## PbZn<sub>2</sub>PAs (P4mm, tetragonal)
DFT (LDA) results
theoretical electronic band gap: 0.00 eV

## t-lanthanum niobate, at 3 GPa
r2SCAN+D3(BJ)-ATM results
theoretical electronic band gap: 4.66 eV
observed: LaNbO4 (monoclinic fergusonite, C2/c) at ambient pressure: band gap 4.35 eV (powder, UV-vis diffuse reflectance)

## ilmenite-type MnNiO3 (R-3)
DFT-r2SCAN results
remark: not the ground state
theoretical electronic band gap: 1.38 eV
observed: MnNiO3 (rhombohedral, R-3): band gap 2.2 eV (nanostructure, UV-visible absorption)

## GdCo<sub>3</sub>B<sub>2</sub> (P6/mmm, hexagonal), +1.5% uniaxial strain along [0001]
LDA (VWN) results
theoretical electronic band gap: 0.00 eV

## SbGaP2 (P3m1)
PW91 results
theoretical electronic band gap: 0.00 eV

## ordered Sn<sub>0.5</sub>Si<sub>0.5</sub>O<sub>2</sub> (P-42<sub>1</sub>m, tetragonal)
r2SCAN+D3(BJ)-ATM results
theoretical electronic band gap: 2.96 eV

## ordered InGa<sub>0.5</sub>Al<sub>0.5</sub>O<sub>3</sub> (Cm, monoclinic)
HSE06@PBE results
theoretical electronic band gap: 3.46 eV

## chalcopyrite copper indium diselenide, +3% biaxial strain in the (001) plane
DFT-PBE results
theoretical electronic band gap: 0.00 eV
observed: unstrained CuInSe2 (chalcopyrite, I-42d): band gap 1.01 eV (quoted experimental gap-composition relation)

## InGa3As3Bi (Amm2), at 4 GPa
DFT-r2SCAN results
theoretical electronic band gap: 0.00 eV

## Mn<sub>2</sub>HgTe<sub>3</sub> (I-4m2, tetragonal), spins alternating (100) planes
HSEsol results
theoretical electronic band gap: 1.45 eV

## tetragonal yttrium oxychloride (P4/nmm, tetragonal), +1.5% biaxial strain in the (001) plane
GW (G0W0 from PBEsol) results
theoretical electronic band gap: 6.81 eV

## Ce<sub>3</sub>HfO<sub>8</sub> (P4/mmm, tetragonal)
r2SCAN0 results
theoretical electronic band gap: 4.37 eV

## SnO2 (P3121), +0.5% biaxial strain in the (10-10) plane
PBE0 results
remark: doubtful: the k-points may have missed a band edge, or a crossing of bands
theoretical electronic band gap: 4.17 eV
observed: unstrained SnO2 (rutile, P42/mnm): band gap 3.7 eV (0 K)

## SrAl2ZrO6 (P4/mmm)
PBE0@PBE results
theoretical electronic band gap: 4.35 eV

## LiBiPb2O6 (R3), -1.5% biaxial strain in the (0001) plane, other dimensions held
AM05 results
theoretical electronic band gap: 0.80 eV

## MgSn2O4 (Imma)
PBE0@PBE results
theoretical electronic band gap: 2.17 eV

## ordered GeS<sub>0.25</sub>Se<sub>0.75</sub> (Pmm2, orthorhombic), at 3 GPa
B3PW91 results
theoretical electronic band gap: 1.13 eV
observed: GeS0.25Se0.75 (alloy, Pnma): band gap 1.27 eV (nanostructure, diffuse reflectance)

## HFeO<sub>2</sub> (P-1, triclinic), at 6 GPa
DFT-PBEsol results
theoretical electronic band gap: 0.30 eV

## ZrNb<sub>2</sub>C<sub>3</sub> (P-3m1, trigonal)
DFT-PBEsol results
theoretical electronic band gap: 0.00 eV

## ScBN2 (P3m1)
DFT-PBEsol results
theoretical electronic band gap: 1.53 eV

## tellurium-I, +1.6% biaxial strain in the (0001) plane
r2SCAN+D3(BJ)-ATM results
theoretical electronic band gap: 0.54 eV
observed: unstrained Te (P3121): band gap 0.33 eV (298 K)

## ordered Ge<sub>0.25</sub>Si<sub>0.75</sub> (C2/m, monoclinic), +0.75% uniaxial strain along [100]
WC results
theoretical electronic band gap: 0.42 eV

## ordered Hf<sub>0.25</sub>Ti<sub>0.75</sub>O<sub>2</sub> (C222, orthorhombic), at 8 GPa
GFN1-xTB (tight binding) results
theoretical electronic band gap: 1.58 eV

## argutite (germanium dioxide)
DFT-PBEsol results
theoretical electronic band gap: 1.61 eV
observed: band gap 4.68 eV (rutile)